Simulation summary

tetragonal Ba₂TiTaO₆ [P4/mmm] (+1% biaxial strain in the (001) plane) was studied in PBE, where its volume equals 13.8 Å³/atom.

Within GFN1-xTB (tight binding), InGa2Al2P5 [Imm2] (-3.6% biaxial strain in the (010) plane) is found to have a volume of 21.6 Å³/atom.

Within PBEsol, tetragonal ordered Sb₀.₅P₀.₅AsAl [I-4m2] (at 2 GPa) is found to have a volume of 24.1 Å³/atom.

Within PBE, La4Rh3 [I-43d] is found to have a volume of 26.3 Å³/atom. As measured, it has a volume of 25.70 Å³/atom (diffraction).

tetragonal ordered Si₀.₅Ge₀.₅ [I-4m2] was studied in r2SCAN, where its volume equals 21.4 Å³/atom.

Within LDA, monoclinic PbCdSe₂ [Cm] (remark: doubtful) is found to have a volume of 24.8 Å³/atom.

cubic WRe [Pm-3m] (at 16 GPa) was studied in r2SCAN, where its volume equals 14.7 Å³/atom.

ErDy4Mn6In18 [I-4] was studied in PBE, where its volume equals 24.2 Å³/atom.

trigonal Cd₂AsCl [P3m1] (+1.2% biaxial strain in the (0001) plane) was studied in PET-OMAD-S+D3(BJ) (machine-learned potential) (remark: doubtful: it relaxed to a cell whose proportions differ from the given one's by over 8%), where its volume equals 27.2 Å³/atom.

Within PBE, tetragonal SrCdF₄ [P4/mmm] is found to have a volume of 15.3 Å³/atom.

Within PET-OMat-S (machine-learned potential), PdNi3Si4 [Pm] (+1% biaxial strain in the (001) plane) is found to have a volume of 13.0 Å³/atom.

BVO4 [I-4] (at 4 GPa) was studied in PBE, where its volume equals 12.6 Å³/atom.

Within PET-MAD-S 1.6 (machine-learned potential), rhombohedral ordered LiTa₀.₅Nb₀.₅O₃ [R3] (-0.8% uniaxial strain along [11-20]) is found to have a volume of 10.5 Å³/atom.

Ca2SrP2O8 [R-3m] was studied in PBEsol, where its volume equals 11.7 Å³/atom.

Within rev-vdW-DF2, rhombohedral Al₂CTe [R3m] is found to have a volume of 19.6 Å³/atom.

Within r2SCAN, GeTiO4 [F-43m] is found to have a volume of 22.9 Å³/atom.

TiWNi4 [C2/m] (-1% biaxial strain in the (010) plane) was studied in MACE-MPA-0 (machine-learned potential), where its volume equals 12.4 Å³/atom.

Within PBE+U, Na7Mn5O12 [C2] is found to have a volume of 11.1 Å³/atom.

Within PBE, Cs2RbLaCl6 [Fm-3m] is found to have a volume of 41.7 Å³/atom.

trigonal ordered Mg₀.₅Zn₀.₅O [P3m1] was studied in rigid-ion Morse (force field), where its volume equals 11.8 Å³/atom.

monoclinic AlGa₂P₃O₁₂ [C2] (+1% uniaxial strain along [010]) was studied in PET-OMat-S (machine-learned potential), where its volume equals 13.7 Å³/atom.

Within MACE-MPA-0 (machine-learned potential), tetragonal ordered MgS₀.₂₅Se₀.₂₅Te₀.₅ [P-42m] (-1% biaxial strain in the (001) plane) is found to have a volume of 29.3 Å³/atom.

alpha-NiS [P63/mmc] was studied in RPBE, where its volume equals 13.6 Å³/atom. Experimentally, it has a volume of 13.60 Å³/atom (diffraction).

orthorhombic KAlRu₂O₆ [Imm2] (+1% biaxial strain in the (001) plane) was studied in LDA, where its volume equals 10.5 Å³/atom.

tetragonal InLiSe [P4/mmm] was studied in PBE, where its volume equals 26.0 Å³/atom.

hexagonal AgCr₃F₁₀ [P6₃mc] was studied in PBE+U, where its volume equals 15.7 Å³/atom.

CSi9 [I-4m2] was studied in SevenNet-l3i5 (machine-learned potential), where its volume equals 18.3 Å³/atom.

Within rev-vdW-DF2, orthorhombic AlBN₂ [Pmmn] (at 6 GPa) is found to have a volume of 8.7 Å³/atom.

beta-WSi₂ was studied in PBE, where its volume equals 13.6 Å³/atom. In the lab, WSi2 (I4/mmm) shows a volume of 13.48 Å³/atom (diffraction).

Within PBEsol, trigonal Ti₂C [R-3m] (-1% biaxial strain in the (10-10) plane) is found to have a volume of 12.7 Å³/atom.

cubic W₃Mn [Pm-3n] was studied in revPBE (remark: doubtful), where its volume equals 15.2 Å³/atom.

Within PBEsol, alpha-LiGaO₂ (+1.2% uniaxial strain along [11-20]) is found to have a volume of 8.9 Å³/atom. When unstrained LiGaO2 (Pna21) is measured, the volume is 10.75 Å³/atom (diffraction).